Calculated properties

V2C [Fd-3m] / GFN1-xTB (tight binding) / volume: 10.9 Å3/atom [experiment: V2C (Pbcn): volume 10.99 Å³/atom (diffraction)]
Fe3NiP2 [Pmc21] / PBE / maximum local spin moment: 2.030 Bohr magnetons
Ni3Cu4 [I4/mmm] / MACE-MPA-0 (machine-learned potential) / volume: 11.5 Å3/atom
Li2Co3NbO8 [P63mc], under uniaxial strain of -1.2% in the [11-20] direction / PBE / strain energy Es: 0.939 meV atom⁻¹ / uniaxial stress σ (positive in tension): -2.443 GPa
Ba2YInSe5 [Cmc21], biaxially strained by +1% in the (001) plane / r2SCAN / hole effective mass (harmonic mean over directions): 0.614 m0 / strain energy Es: 1.046 meV atom⁻¹ / half-trace of the in-plane stress tensor (compression negative): 0.604 GPa
HfZrSe2Te2, 2D sheet, uniaxially strained by +6% along a shortest lattice vector, transverse dimensions unchanged / PBEsol / ionization energy: 5.16 eV
VZrS2Te2 [P-6m2] / rVV10 / magnetization M: 0.10 μ_B/atom
Ge3Si3N8 [P-6], -0.8% biaxial strain in the (0001) plane / HSE06@PBE / theoretical energy band gap: 4.89 eV
ruthenium diselenide [P42/mnm] / vdW-DF2 / DOS within ~0.2 eV of EF: 0.702 states/eV per atom
GeSi5 [P3m1], 4 GPa / PBE / ΔV/V0: -4.225 %
Ru2Co2NiSi10 [R3m], biaxially strained by +1% in the (0001) plane / r2SCAN / lattice strain Δd/d0 of the (0001) planes: -0.749 %
Al2AsSb [P-4m2] / PBE / vt (polycrystal): 2.921 km/s / Debye temperature derived from elastic moduli: 323.0 K
cubic BiAlO3 / PBE (remark: doubtful: it includes the strain energy of another functional's geometry) / E_f: -1.97 eV/atom
Sb2O3 [Pccn], +4.5% biaxial strain in the (001) plane, other dimensions held / PBEsol / mean nearest-neighbour distance: 2.016 Å / shortest Sb–X distance (X in the first shell): 2.004 Å / distance from Sb to its farthest first-shell neighbor: 2.063 Å
Li2BiNbO6 [Fm-3m], lattice parameters set to Li2TaNbO6 values / r2SCAN (remark: doubtful: two programs disagree under PBEsol) / theoretical energy band gap: 2.18 eV
VAsO5 [Pmn21], -0.75% biaxial strain in the (001) plane / PBE+D3(BJ) / distance from O to its farthest first-shell neighbor: 2.025 Å / lattice strain Δd/d0 of the (001) planes: 0.694 %
HfZr3Se8 [P-3m1], biaxially strained by +1.5% in the (0001) plane / r2SCAN+rVV10 / strain energy Es: 4.897 meV atom⁻¹ / half-trace of the in-plane stress tensor (compression negative): 1.999 GPa
In2MoO6 [P-31m] / PET-OMat-S (machine-learned potential) / elastic constant C44: 101.8 GPa / isotropic Poisson ratio (VRH): 0.291 / longitudinal sound speed in the polycrystalline material: 6.737 km/s / vt (polycrystal): 3.655 km/s / Debye temperature derived from elastic moduli: 527.1 K
ZnGeAs2 [P-4m2] / PBE / D_calc: 5.091 g/cc / mean nearest-neighbour distance: 2.467 Å / lattice parameter a: 4.044 Å / unit-cell edge length c: 5.743 Å / closest interatomic contact involving zinc: 2.454 Å [experiment: ZnGeAs2 (I-42d): density 5.26 g/cm³ (298 K, pycnometry)]
Zr2Si3Ge5 [R3m] / PET-MAD-S 1.6 (machine-learned potential) (remark: without LO-TO splitting) / ω_max(Γ): 392 1/cm
AlB2N3 [P63/mcm] / rev-vdW-DF2 / E_f: -1.12 eV/atom
HgZnSTe [R3m] / MACE-MPA-0 (machine-learned potential) / bulk modulus: 37 GPa
SnSi4C3Ge2 [R3m], at 4 GPa / WC / DOS within ~0.2 eV of EF: 0.128 states/eV per atom
GeSSe, 2D sheet, lattice parameters set to SnSSe values / PW91 (remark: doubtful) / EA: 5.83 eV
NbSn2 [Fddd], lattice parameters set to VSn2 values / r2SCAN / DOS within ~0.4 eV of EF: 0.455 states/eV per atom
TiCu [P-6m2] / PBEsol / volume: 13.8 Å3/atom [experiment: TiCu (P4/mmm): volume 14.08 Å³/atom (diffraction)]
Mn3Fe3Pb2 [P-6m2], lattice parameters set to Mn3Fe3Sn2 values / r2SCAN / magnetization M: 1.86 μ_B/atom
WMoS2Se2 [P3m1], 1 GPa / GLLB-SC / theoretical Eg (direct): 1.531 eV [experiment: WMoS2Se2 (alloy, P63/mmc): optical gap 1.74 eV (nanostructure, UV-Vis absorbance)]
Ga4InN5 [R-3m] / MACE-MPA-0 (machine-learned potential) / bulk modulus: 196 GPa
LaV12B6 [R-3m] / PBE / lattice parameter a: 10.13 Å / unit-cell edge length c: 7.922 Å
Fe5Pt3 [Im-3m] / MACE-MPA-0 (machine-learned potential) / minimum optical phonon frequency ω_min at the Γ point (imaginary modes negative): -35.24 1/cm
WMoSe4, 2D sheet, under an in-plane biaxial strain of +3% / r2SCAN / hole effective mass (harmonic mean over directions): 1.914 m0 / strain energy Es: 24.75 meV atom⁻¹ / mean in-plane stress (σxx + σyy)/2 (negative in compression): 4.012 N/m